Computed values

With r2SCAN+rVV10, we obtain for a (410)-oriented surface of barium palladium hydride (Ba$_2$PdH$_4$) [Pnma] an E$_{surf}$ of 0.65 J/m^2.
With r2SCAN meta-GGA, we obtain for a (001)-oriented surface of yttrium bismuth oxide (Y$_2$BiO$_2$) [I4/mmm] an E$_{surf}$ of 1.00 J/m^2.
In the lab, Cu3SbS4 (I-42m) shows a formation enthalpy of -248 kJ/mol (powder, 298 K, EMF). With r2SCAN meta-GGA, we obtain for Cu3SbS4 [Pmn21] an E$_f$ of -0.30 eV/atom.
Calculations on Ca(BF$_4$)$_2$ [I$\bar{4}$m2] with r2SCAN meta-GGA yield an incompressibility of 44 GPa.